| Compound | Space group | Theory | Average volume per atom [A^3/atom] | experiment |
|---|---|---|---|---|
| CuF3 | Pm-3m, No. 221 | r2SCAN | 12.9 | - |
| HfPdSi | Pnma, No. 62 | r2SCAN | 16.0 | volume 16.05 Å³/atom (diffraction) |
| orthorhombic LiGaS2 | - | PBE | 20.6 | volume 19.90 Å³/atom (diffraction) |
| Cs2NaRhCl6 | Fm-3m, No. 225 | PBE | 28.6 | - |
| BaCmF6 | C2, No. 5 | r2SCAN | 15.3 | - |
| CaHfF6 | Fm-3m | r2SCAN | 19.2 | - |
| Rb2Ti2O5 | C2/m, No. 12 | r2SCAN+U | 16.7 | - |
| Mg2Ni4GaSn | P4/mmm, No. 123 | r2SCAN | 13.4 | - |
| NaBaP | P-62m, No. 189 | HSEsol | 27.6 | volume 28.37 Å³/atom (diffraction) |
| LuYO2Cl2 | Pmmn | r2SCAN | 19.3 | - |
| RbCu3O2 | C2/c, No. 15 | r2SCAN | 20.5 | - |
| TlTh2Te6 | Amm2, No. 38 | r2SCAN+rVV10 | 35.2 | - |